First-principles data

According to LDA, Cd3CS in Pmmm has an atomic volume of 19 A^3/atom.
According to PBEsol, ZrTi3Si3Ge in Pm, #6 (biaxial ε∥ = -1.2%, (001) plane) has an atomic volume of 15 A^3/atom.
According to PET-OMAD-S (machine-learned potential), Zn4SeTe3 in P3m1, #156 has a polycrystalline shear modulus in the Voigt-Reuss-Hill approximation of 24.01 GPa, an E_VRH of 62.19 GPa, a C11 of 84.29 GPa, a C12 of 37.63 GPa, a C13 of 27.31 GPa and a C33 of 102.2 GPa.
According to SCAN, KBaZrNbO6 in F-43m, #216 (biaxial ε∥ = +1.6%, (001) plane) (remark: doubtful: the result may have an error that comes from the set-up or the analysis) has a me* of 0.53 m_e.
According to PBEsol, W3Ru in P2/m, #10 (shear strain of +2.4% between the [010] and [100] directions) has an average DOS within approximately ±0.2 eV of the Fermi level of 0.867 states/eV per atom, an average electron speed at the Fermi level of 4.441 10⁵ m/s, an elastic strain energy of 3.292 meV atom⁻¹ and a shear stress component of 2.967 GPa.
At the r2SCAN+D3(BJ) level, AuHO in Aem2 (-1.6% biaxial strain in the (100) plane) shows an atomic volume of 12 A^3/atom.
At the PBE level, MnFePtCo in P4mm (-4.5% uniaxial strain along [001]) shows an average DOS within approximately ±0.2 eV of the Fermi level of 0.669 states/eV per atom, a DOS spin polarization near EF of -56.34 % and a largest local spin magnetic moment μ_spin of 3.547 μB.
According to PBEsol, CaSc2ZrO6 in P4/mmm, #123 has an atomic volume of 12 A^3/atom.
According to PBEsol, tin carbide in P63mc, #186 (+1.5% strain applied along the [1-100] axis) has a cell length a of 3.588 angstrom, a lattice constant c of 11.59 angstrom, a mass density of 6.786 g/cm³, an average nearest-neighbour interatomic distance of 2.179 angstrom, a shortest Sn–neighbor distance in the first coordination shell of 2.178 angstrom and a longest Sn–neighbour distance in the first coordination sphere of 2.190 angstrom.
According to PBEsol+U, ilmenite-type manganese metastannate has a largest local spin magnetic moment μ_spin of 4.598 μB.
According to HSEsol, a sheet of SnPbTe2 (remark: doubtful) has an electron affinity of 3.4 eV.
At the r2SCAN level, PbSi5N8 in R-3m, #166 (biaxial ε∥ = +1.5%, (0001) plane) shows an elastic strain energy of 8.481 meV atom⁻¹ and a half-trace of the in-plane stress tensor (compression negative) of 9.397 GPa.
At the r2SCAN+rVV10 level, Sr3P2As4Cl4 in P3m1, #156 shows a calculated VBM–CBM gap of 0.0 eV.
According to HSE06, an ultrathin sheet of Pb2NBr has a calculated VBM–CBM gap of 1.5 eV.
At the SevenNet-l3i5 (machine-learned potential) level, ilmenite magnesium titanate shows an atomic volume of 11 A^3/atom. Measurements on it find a volume of 10.26 Å³/atom (diffraction).
According to PET-OMat-S (machine-learned potential), Be12V in I4/mmm, #139 (biaxial ε∥ = +1%, (001) plane) has an atomic volume of 8 A^3/atom.